First-principles data

| formula | symmetry | case | measured | functional | remark | result |
|---|---|---|---|---|---|---|
| PtNb2 | I4/mcm | at 12 GPa | - | PBEsol+DMFT | - | largest long-lived d-shell local moment in the paramagnetic state 0.106 μ_B; largest equal-time local magnetic moment of any d shell 1.740 μ_B; quasiparticle mass enhancement 1.104 |
| cadmoselite (CdSe) | - | -2% biaxial strain in the (10-10) plane | - | Stillinger-Weber (force field) | - | lowest zone-centre optic mode frequency (negative when imaginary) 74.05 cm^-1 |
| CuC2N2Se2 | P-1 | on the lattice of CuC2N2S2 | - | r2SCAN+D4 | - | magnetic moment per atom 0.14 μB per atom |
| HfZr3Ag2 | P4mm | - | - | LDA | - | atomic volume 19.8 Å^3/atom |
| coloradoite (HgTe) | - | - | volume = 34.01 Å³/atom (diffraction) | PBEsol+D3(BJ) | - | atomic volume 33.3 Å^3/atom |
| NaBC | P63/mmc | - | - | HSE06 | - | calculated bandgap 1.83 eV |
| InLa3Mg2 | P4/mmm | - | - | HSE06 | - | calculated bandgap 0.00 eV |
| Sc5GaN6 | Cm | - | - | r2SCAN+D3(BJ)-ATM | doubtful | effective mass of electrons 0.94 m0 |
| IrCrTa2 | P4/mmm | - | - | BLYP | - | lowest zone-centre optic mode frequency (negative when imaginary) 98.02 cm^-1 |
| ordered Ga0.75Al0.25N | R3m | -1.6% uniaxial strain along [11-20] | - | HSE06 | - | lattice parameter along the a axis 3.158 Å; lattice constant c 31.00 Å; D_calc 5.496 g/cm^3; average nearest-neighbor distance ⟨dNN⟩ 1.915 Å; shortest Ga nearest-neighbour distance 1.929 Å; d_max from Ga to its first coordination shell 1.957 Å |
| ZrLi2I6 | R-3 | - | - | LDA | - | atomic volume 31.0 Å^3/atom |
| CdZrAg | P63/mmc | - | - | LAK | - | atomic volume 21.3 Å^3/atom |
| ordered Si0.5Ge0.25Sn0.25 | Cm | -1% uniaxial strain along [010] | - | PBEsol | - | energy relative to the unstrained structure 0.787 meV/atom; stress along the uniaxial loading direction (positive for tension) -1.026 GPa |
| L10 PdPt | - | - | - | HSE06 | - | density of states within about 0.2 eV of the Fermi energy 1.140 states/eV per atom; mean Fermi velocity ⟨vF⟩ 4.681 10⁵ m/s |
| O | Cmcm | at 3 GPa | - | LDA | - | lowest zone-centre optic mode frequency (negative when imaginary) 155.7 cm^-1 |
| Na2GeMoN4 | I-4 | -0.8% uniaxial strain along [001] | - | PBEsol | - | static k value 13.3 |
| TiAg2Rb2Se4 | C222 | - | - | DD-RSH-CAM+SOC | - | calculated bandgap 2.85 eV |
| AlGaNa2O4 | I-4 | - | - | LDA | - | lowest zone-centre optic mode frequency (negative when imaginary) 156.8 cm^-1 |
| Zn2LiCsP2 | P-3m1 | - | - | PBEsol | - | hole eff. mass (directional harmonic avg.) 0.256 m0; Hill shear modulus 28.42 GPa; E_Hill 71.22 GPa; second-order elastic constant C11 117.2 GPa; second-order elastic constant C12 35.34 GPa |
| Ba2PtO4 | Cmmm | - | - | HSE06 | - | calculated lowest direct bandgap 2.203 eV |
| Cd5SSe3Te | I4mm | - | - | rVV10 | - | density of states within about 0.2 eV of the Fermi energy 0.254 states/eV per atom |
| Ga2Mo3VC2 | P3m1 | - | - | r2SCAN+SOC | - | density of states within about 0.2 eV of the Fermi energy 0.639 states/eV per atom |
| AlAuTa2 | I4/mmm | - | - | SOGGA | - | density of states within about 0.2 eV of the Fermi energy 0.608 states/eV per atom; mean Fermi velocity ⟨vF⟩ 4.405 10⁵ m/s; Drude plasma energy ħω_p averaged over directions 5.374 eV; ab-plane unscreened plasma frequency 5.974 eV; direction-averaged ρλ 11.64 10⁻¹⁶ Ω m²; ρ0λ within the basal plane 9.806 10⁻¹⁶ Ω m² |
| SnO2 | I-4 | - | SnO2 (cassiterite, P42/mnm): static permittivity = 14 (natural mineral, dielectric-liquid separation method) | r2SCAN | - | static k value 5.1 |
| AuMgSr2 | R3m | - | - | r2SCAN+SOC | - | atomic volume 37.2 Å^3/atom |
| InLaFr2I6 | Fm-3m | - | - | HSE06 | - | calculated bandgap 3.21 eV |
| NbTa2AsB2 | Amm2 | - | - | HSE06 | - | atomic volume 14.1 Å^3/atom |
| Bi2Pd8PtNi | C2/m | at 4.5 GPa | - | HSE06 | - | density of states within about 0.4 eV of the Fermi energy 0.493 states/eV per atom |
| CoRuHfP2 | I-4m2 | - | - | PBEsol | without LO-TO splitting | highest phonon wavenumber at q = 0 (without LO–TO splitting) 543 cm^-1 |
| Zn2Cu4HfMg | P4/mmm | - | - | PBEsol | - | bulk modulus 118 GPa |
| Zn3Cd5Se4Te4 | R3m | - | - | PBEsol | - | lattice parameter along the a axis 4.320 Å; lattice constant c 85.44 Å; D_calc 5.715 g/cm^3; average nearest-neighbor distance ⟨dNN⟩ 2.615 Å |
| MgHgZn2Te4 | P-4m2 | - | - | PBEsol | - | bulk modulus 44 GPa |